{"formula": "Sn2Si7C", "sg": "P1, no. 1", "case": "(001) in-plane biaxial strain of -1.2%", "xc": "PW91", "calculated band gap Eg [eV]": 0.00}
{"formula": "Nb2Se5", "sg": "Pmm2, no. 25", "xc": "DFT-PBE", "near-Fermi-level density of states (DOS, window half-width ≈ 0.4 eV) [states/eV per atom]": 0.498}
{"formula": "ordered Mg0.5Zn0.5Se", "sg": "R3m, no. 160", "xc": "MACE-MPA-0 (machine-learned potential)", "mean atomic volume [A^3/atom]": 25.5}
{"formula": "PbSnSSe", "sg": "R3m, no. 160", "xc": "DFT-PBEsol", "mean atomic volume [A^3/atom]": 26.0}
{"formula": "Bi8Se3S", "sg": "P3m1", "case": "+1.6% uniaxial strain along [0001]", "xc": "DFT-PBE", "calculated band gap Eg [eV]": 0.00}
{"formula": "4H-metallic silver", "xc": "DFT-PBEsol", "mean atomic volume [A^3/atom]": 16.7, "experimental value": "volume = 18.04 Å³/atom (diffraction)"}
{"formula": "ordered KCl0.5Br0.5", "sg": "R-3m, no. 166", "case": "biaxially strained by -3% in the (0001) plane, cell otherwise fixed", "xc": "vdW-DF2", "strain-induced change in total energy [meV/atom]": 8.589, "average in-plane stress (σxx + σyy)/2 (tensile > 0) [GPa]": -1.411}
{"formula": "LaYAlScO6", "sg": "R3, no. 146", "xc": "DFT-HSE06", "calculated band gap Eg [eV]": 5.59}
{"formula": "KRbSn2O3", "sg": "R-3m", "case": "+1.6% biaxial strain in the (0001) plane", "xc": "DFT (LDA)", "εzz (z normal to the (0001) plane) [%]": -0.394}
{"formula": "Au4PbGeP4", "sg": "Amm2, no. 38", "case": "(010) in-plane biaxial strain of +0.75%", "xc": "PET-OMat-S (machine-learned potential)", "strain-induced change in total energy [meV/atom]": 1.567, "average in-plane stress (σxx + σyy)/2 (tensile > 0) [GPa]": 1.633}
{"formula": "cassiterite (tin(IV) oxide)", "case": "at 5 gigapascals", "xc": "DFT-PBEsol", "G_VRH [GPa]": 87.00, "E_Hill [GPa]": 230.1, "second-order elastic constant C11 [GPa]": 249.5, "second-order elastic constant C12 [GPa]": 195.4, "second-order elastic constant C13 [GPa]": 164.5, "experimental value": "SnO2 (P42/mnm) at ambient pressure: shear modulus = 101.8 GPa (single crystal, average of measured elastic constants), Young's modulus = 230 GPa (typical, dense ceramic), C11 = 261.7 GPa (single crystal), C12 = 177 GPa (single crystal, ultrasonic pulse superposition), C13 = 155.5 GPa (single crystal)"}
{"formula": "MgSe (magnesium selenide)", "sg": "P6_3mc, no. 186", "case": "in the unit cell of MgS", "xc": "HSE06@PBE", "calculated direct gap Eg,dir [eV]": 4.188, "experimental value": "unstrained MgSe (zincblende, F-43m): band gap = 4.0 eV"}